Task: estimate the revPBE result for 2H-SnS2 (remark: it relaxed far from the starting structure).
Answer: cell volume per atom 34.5 Å³/atom

Task: estimate the vdW-DF3-opt2 result for calcite CaCO3.
Answer: compression modulus 83 GPa
In the lab, it shows a bulk modulus of 73.2 GPa (calcite).

Q: What does r2SCAN+rVV10 give for HoNiSb [F-43m]?
A: The cell volume per atom is 20.4 Å³/atom.
Experiment gives it a volume of 20.74 Å³/atom (diffraction).

Q: What does LDA give for the rubidium gold iodide RbAuI3 [C2/m]?
A: The formation energy is -0.65 eV atom⁻¹.